DFT results

We ran vdW-DF3-opt2 on TiSe [Pnma, orthorhombic] and found that its theoretical energy band gap is 0.00 eV.
We ran r²SCAN on Bi4Te3O4 [Amm2, orthorhombic] and found that its minimum optical phonon frequency ω_min at the Γ point (imaginary modes negative) is -69.12 1/cm.
We ran MACE-MPA-0 (machine-learned potential) on V2AlC MAX phase [P63/mmc] (-0.5% biaxial strain in the (11-20) plane) and found that its minimum optical phonon frequency ω_min at the Γ point (imaginary modes negative) is 104.7 1/cm.
We ran PBEsol on TiNb2TaC4 [Pmm2, orthorhombic] (remark: without LO-TO splitting) and found that its highest-frequency Γ mode without LO–TO splitting is 673 1/cm.
We ran mBEEF on MgZr2O5 [Cmcm, orthorhombic] (remark: doubtful) and found that its hole effective mass mh* harmonically averaged over directions is 1.296 m₀.
When Pt7Ag [Fm-3m] is calculated with GFN1-xTB (tight binding), the volume per atom is 17.3 Å3/atom.
We ran LDA on Sn3S4Se2 [C2/m, monoclinic] (-1.5% [010] uniaxial strain) and found that its volume per atom is 22.6 Å3/atom.
We ran HISS on Ca3Pd2 [Immm, orthorhombic] (remark: doubtful: it relaxed to a cell whose proportions differ from the given one's by over 8%) and found that its volume per atom is 27.0 Å3/atom.
We ran HSE03 on TiTaP [Pmmn] and found that its DOS within ~0.2 eV of EF is 0.407 states/eV per atom.
When CsYTe2 [R3m, rhombohedral] is calculated with PBEsol, the B0 is 30 GPa.
We ran r²SCAN on Rh5Cu [P4/mmm, tetragonal] and found that its phonon contribution to the basal-plane electrical resistivity at 300 K is 8.686 μΩ·cm, its phonon-induced electrical resistivity in the c direction at 300 K is 10.56 μΩ·cm, its electron-phonon interaction constant lambda is 0.381 and its electron mean free path λ (300 K) is 5.645 nm.
When CaSO4 [I41/amd, tetragonal] is calculated with PBEsol, the volume per atom is 12.3 Å3/atom. As measured, CaSO4 (Cmcm) has a volume of 12.71 Å³/atom (diffraction).
We ran PBEsol on Ta2GaC [R-3m, rhombohedral] and found that its ΔEf is -0.49 eV per atom.
When LaIn2BiTe4 [P2/m, monoclinic] (biaxially strained by +3.6% in the (001) plane) is calculated with r²SCAN, the unit-cell parameter a is 8.260 Å, the length of lattice vector b is 4.756 Å, the cell parameter along the c axis is 7.993 Å, the crystal density is 6.124 g/cm3, the mean nearest-neighbour distance is 3.279 Å and the shortest center-to-vertex distance in the Te coordination polyhedron is 3.229 Å.
We ran MACE-MPA-0 (machine-learned potential) on Zn2STe [P3m1, trigonal] (+2% [11-20] uniaxial strain) and found that its volume per atom is 25.2 Å3/atom.
We ran LDA on Ta3TiW4 [P4/mmm] and found that its theoretical energy band gap is 0.00 eV.
When InGaS3 [P21/m, monoclinic] is calculated with rVV10, the ΔEf is -0.69 eV per atom.
When ZrTiPd [P4/nmm] (+0.8% biaxial strain in the (001) plane) is calculated with r²SCAN, the volume per atom is 18.1 Å3/atom.
When Sn4CdTe5 [I4, tetragonal] (same cell size and shape as Sn4GeTe5) is calculated with MVS, the DOS within ~0.2 eV of EF is 0.082 states/eV per atom.
We ran PBEsol on Ta2NbIr [P42/mmc] and found that its ΔEf is -0.46 eV per atom.
We ran optB86b-vdW on SrRuGa [P4/nmm, tetragonal] and found that its volume per atom is 23.3 Å3/atom.
We ran r²SCAN on PdTe2 [Pnnm, orthorhombic] (same cell size and shape as NiTe2) and found that its theoretical energy band gap is 0.00 eV. When unstrained PdTe2 (P-3m1) is measured, the band gap is 0 eV (a metal, no gap).
We ran r2SCAN+D3(BJ) on Sb2O3 [P21/c, monoclinic] (biaxially strained by -1.2% in the (010) plane) (remark: doubtful: it relaxed to a cell whose proportions differ from the given one's by over 8%) and found that its mean in-plane stress σ∥ (positive = tensile) is -1.040 GPa.
We ran HSE06 on Sr2InO3F [P4/nmm, tetragonal] and found that its minimum optical phonon frequency ω_min at the Γ point (imaginary modes negative) is -55.48 1/cm.